GaAlNa (P4/nmm, #129)
functional: PBEsol
ρλ product along [001]: 26.79 10⁻¹⁶ Ω m²

L12 Pt3Cu (Pm-3m)
functional: PBEsol
average Fermi velocity: 4.047 10⁵ m/s
Drude ħω_p (rms average over x, y and z): 6.551 eV
ρ0λ averaged over transport directions: 6.755 10⁻¹⁶ Ω m²

MoAg2 (Immm), on the lattice of MoPt2
functional: r2SCAN
density of states within about 0.2 eV of the Fermi energy: 0.689 states/eV per atom
average Fermi velocity: 3.867 10⁵ m/s
spin polarization near EF: 39.20 %
largest local magnetic moment (spin contribution): 0.846 μ_B

BN (F-43m), -4.5% biaxial strain in the (001) plane
functional: PBEsol
longitudinal sound velocity vl (polycrystalline): 16.86 km s⁻¹
transverse sound velocity vt of the polycrystalline aggregate: 10.70 km s⁻¹
elastic Debye temperature θD: 1989 K
measured: unstrained BN (F-43m): Debye temperature = 1860 K (calorimetric, T→0 limit from published cryogenic heat capacities); unstrained BN (cubic, F-43m): longitudinal speed of sound = 16365 m/s (polycrystal, sintered single-phase compact); unstrained BN (zinc blende, F-43m): transverse speed of sound = 11200 m/s, or 11.2 km/s (orientational average, inelastic X-ray scattering)